First-principles data

OFR2 gives orthorhombic Ag2 Bi1 Pd3 [Cmmm] (on the lattice of Pd3Ag2Sn) a calculated band gap E<sub>g</sub> of 0.00 eV.
hybrid DFT (HSE06) gives hexagonal Ag1 O2 Sc1 [P6<sub>3</sub>/mmc] a c<sub>33</sub> of 345.2 GPa, a c<sub>44</sub> of 12.68 GPa and a Voigt-Reuss-Hill Poisson ratio ν<sub>VRH</sub> of 0.359.
PET-MAD-S 1.6 (machine-learned potential) predicts that tetragonal Ag8 Au1 [I4/mmm] (+1% biaxial strain in the (001) plane) has an atomic volume of 17.6 A^3/atom.
PET-OMAD-S+D3(BJ) (machine-learned potential) predicts that Ag2TeCl6 [R-3] (+1% biaxial strain in the (11-20) plane) has a strain energy of 0.459 meV atom⁻¹ and a ⟨σ<sub>∥</sub>⟩ (tension positive) of 0.311 GPa.
SCAN+rVV10 predicts that monoclinic Mg1 Pb1 S4 Sn2 [P2/m] (remark: doubtful: it includes the strain energy of another functional's geometry) has a formation energy per atom of -0.72 eV per atom.
Experiment gives unstrained Fe1 Se2 Tl1 (C2/m) a volume of 25.75 Å³/atom (diffraction). DFT (r2SCAN) gives monoclinic Fe1 Se2 Tl1 [C2/m] (-2% uniaxial strain along [010]) (remark: not the ground state; doubtful) an atomic volume of 24.4 A^3/atom.
WC predicts that UAl2 [Fd-3m] (+1.6% uniaxial strain along [001]) has an average DOS within approximately ±0.2 eV of the Fermi level of 1.756 states/eV per atom, a DOS spin polarization near E<sub>F</sub> of 35.95 % and a maximum atom-resolved spin moment of 1.961 μ_B.
DFT (r2SCAN) gives cubic Ca6 In2 O1 [Fm-3m] (+2% biaxial strain in the (110) plane) a crystallographic density D<sub>x</sub> of 3.179 g/cm³, an average nearest-neighbour interatomic distance of 2.661 Å, a distance from calcium to the closest atom in its first coordination shell of 2.419 Å, a maximum first-shell bond length around calcium of 2.443 Å and a strain component in the direction normal to (110) of -1.052 %.
DFT (r2SCAN) predicts that hexagonal Co1 Mn2 N1 [P-6m2] (on the lattice of Mn2IrN) has an average DOS within approximately ±0.2 eV of the Fermi level of 0.584 states/eV per atom, a Fermi velocity averaged over the Fermi surface of 2.043 10⁵ m/s, a DOS spin polarization near E<sub>F</sub> of -51.95 % and a maximum atom-resolved spin moment of 2.822 μ_B.
DFT-PBEsol gives orthorhombic Ge4 Mn4 Y3 [Immm] an average DOS within approximately ±0.4 eV of the Fermi level of 0.843 states/eV per atom, a DOS spin polarization near E<sub>F</sub> of -26.97 % and a maximum atom-resolved spin moment of 2.371 μ_B.
WC gives tetragonal Au2 In3 P5 [P4/mmm] an average DOS within approximately ±0.2 eV of the Fermi level of 0.437 states/eV per atom.
r²SCAN+D3(BJ) predicts that triclinic C<sub>7</sub>H<sub>7</sub>IN<sub>2</sub>S [P-1] (at 2 GPa) has an atomic volume of 10.9 A^3/atom.
rev-vdW-DF2 predicts that orthorhombic F2 O1 V1 [Imm2] (spins up-up-down-down) has an average nearest-neighbour interatomic distance of 1.801 Å.
DFT (r2SCAN) predicts that monoclinic La8 Pt2 S3 Se2 Te1 [C2/m] has an atomic volume of 28.2 A^3/atom.
LAK predicts that Hf3ZrO8 [I-42m] (-1% biaxial strain in the (001) plane) (remark: doubtful) has an effective mass of electrons of 1.00 m₀.
DFT (r2SCAN) gives orthorhombic ordered AlP<sub>0.625</sub>Sb<sub>0.375</sub> [Amm2] a formation energy per atom of -0.50 eV per atom.
DFT (r2SCAN) gives monoclinic Bi2 I1 S4 Sc1 [C2/m] an effective mass of electrons of 0.45 m₀.
DFT-PBEsol gives tetragonal Ba1 Co4 P8 Sr1 [P4/mmm] (+3% biaxial strain in the (001) plane) an average DOS within approximately ±0.4 eV of the Fermi level of 0.551 states/eV per atom and a ⟨σ<sub>∥</sub>⟩ (tension positive) of 6.087 GPa.
HSE06+D3(BJ) predicts that monoclinic S8 Sn1 Ta2 Ti1 [P2/m] (on the lattice of TiTa2VS8) has a calculated band gap E<sub>g</sub> of 0.00 eV.
r²SCAN+rVV10 predicts that rhombohedral Co7 Ru2 Y3 [R-3m] has an average DOS within approximately ±0.4 eV of the Fermi level of 0.817 states/eV per atom, a DOS spin polarization near E<sub>F</sub> of -44.51 % and a maximum atom-resolved spin moment of 1.804 μ_B.
GLLB-SC gives rhombohedral Cu1 Sc1 Se2 [R-3m] a calculated lowest direct bandgap of 2.779 eV.
DFT (r2SCAN) predicts that monoclinic S6 Sr1 W2 [C2/m] has a strong-absorption onset (α = 10 μm⁻¹) of 1.198 eV, a R(589 nm) of 31.16 %, a 589 nm refractive index of 3.113, an imaginary refractive index (589 nm) of 1.083, a 193 nm refractive index of 2.033 and an imaginary refractive index (193 nm) of 1.738.
GLLB-SC predicts that trigonal Be1 Pb1 S4 Zn2 [P3m1] (on the lattice of PbBeZn2Se4) has a reciprocal of the direction-averaged inverse hole effective mass of 0.587 m₀.
DFT (r2SCAN) gives cubic Al1 Ti3 [Pm-3n] (remark: doubtful) an average DOS within approximately ±0.2 eV of the Fermi level of 1.277 states/eV per atom.
DFT (r2SCAN) predicts that hexagonal TaB<sub>2</sub> (-1% uniaxial strain along [0001]) has a mean lateral strain ε<sub>lat</sub> of 0.282 %.
rVV10 gives C10H16N2O3Te4 [C2/c] an effective mass of electrons of 3.98 m₀.
HSE06+D3 predicts that orthorhombic Cl1 Ga1 S1 [Amm2] has an atomic volume of 28.3 A^3/atom.
LAK gives tetragonal Ba1 Ga2 Ir1 Pt1 [I-4m2] an average DOS within approximately ±0.2 eV of the Fermi level of 0.369 states/eV per atom.
rVV10 gives triclinic C<sub>7</sub>H<sub>6</sub>ClNO<sub>2</sub> [P-1] (at 4.5 GPa) a calculated lowest direct bandgap of 3.115 eV.
hybrid DFT (HSE06) gives cubic Au3 Si1 [Pm-3m] an atomic volume of 17.0 A^3/atom.
hybrid DFT (HSE06) predicts that cubic Cu3 In8 Ir1 [Pm-3m] (at 4.5 GPa) has an atomic volume of 20.2 A^3/atom.
DFT (LDA) predicts that Fr2AsOF5 [I4mm] (-1.6% uniaxial strain along [110]) has an effective mass of electrons of 0.64 m₀.